When Cd2GeO4 (cadmium orthogermanate) in R-3, #148 is calculated with r²SCAN, the volumetric mass density is 5.76 g cm⁻³, the signed distance to the hull of all other phases (positive above) is 63 meV atom⁻¹ and the cohesion energy is 3.99 eV per atom. Experiment gives Cd2GeO4 (olivine, Pnma) a density of 6.4 g/cm³ (direct density measurement).
We ran HSE on MgCdZn2S4 in I-4 and found that its computed minimum direct band gap is 3.27 eV.
We ran r2SCAN+U ΔSCF, scaled to measurement on Ba4MgC4N8F2 in P21/c, #14 and found that its estimated E_abs (Ce³⁺, lowest 4f→5d) is 3.64 eV.
When Sr2NiH5 in I4mm is calculated with r2SCAN+rVV10, the volumetric mass density is 3.90 g cm⁻³, the signed distance to the hull of all other phases (positive above) is 24 meV atom⁻¹ and the cohesion energy is 3.11 eV per atom.
When a neutral O vacancy in monoclinic AlNbO4 in C2/m (O-rich) is calculated with HSE, the energy of formation is 5.83 eV.
We ran r²SCAN on the (110) facet of beta-Mn-type Al2Mo3C and found that its meta-GGA (r2SCAN) adsorption energy for *O is -1.60 eV, its meta-GGA (r2SCAN) adsorption energy for *N is -1.34 eV and its nitrogen adsorption energy minus oxygen adsorption energy with the r2SCAN meta-GGA functional is 0.257 eV.
When Ruddlesden-Popper Ba2PbO4 in I4/mmm is calculated with r2SCAN+rVV10, the surface energy of the most stable (001) termination is 0.766 J m⁻².
When the S vacancy in PtAgSbS2 in Cmc21, #36 is calculated with r2SCAN, against HSE06's band edges, the energy of the defect's acceptor level (E_VBM = 0) is 0.59 eV and the trap depth of the deepest defect level, relative to the nearest band edge is 0.13 eV.
When interstitial Co in Cd3Se2S in Cc is calculated with r2SCAN+rVV10, the volume occupied by a single inserted Co atom is 16.2 Å³ and the ΔM_tot of the cell on adding one Co atom is 2.01 Bohr magnetons.
We ran r²SCAN on IrKS2 in R-3m, #166 and found that its net magnetic moment μ is 0.00 μB/atom.
We ran r²SCAN on GaRu3Co in Cm, #8 and found that its volumetric mass density is 10.90 g cm⁻³, its signed distance to the hull of all other phases (positive above) is 191 meV atom⁻¹, its cohesion energy is 5.23 eV per atom and its DOS(EF) is 0.78 per eV per atom.
We ran r²SCAN on the (101) facet of GaFe15Ge4 in P4/mmm, #123 and found that its surface energy σ is 2.17 J m⁻².
When ZnCN2 (zinc cyanamide) in R-3m, #166 is calculated with r²SCAN, the volume per atom is 10.6 Å^3/atom. When ZnCN2 (I-42d) is measured, the volume is 13.16 Å³/atom (293 K, diffraction).
We ran r2SCAN+U on Mo7CrCa8Ba8F56 in P1, #1 (remark: the magnetic order is undecided) and found that its net magnetic moment μ is 0.30 μB/atom.
When Au substituting for In in InHg2AgS4 in Cm, #8 is calculated with the study of a defect (r2SCAN+rVV10, against HSE06's band edges), the defect formation energy for a midgap Fermi level, minimized over the allowed atomic chemical potentials is 1.28 eV.
When N on O's site in Pb5Zr3Ti2O15 in Cm is calculated with the study of a defect (r2SCAN, along one configuration coordinate), the defect Huang-Rhys factor S is 20.0 and the room-temperature linewidth of the acceptor emission band is 0.624 eV.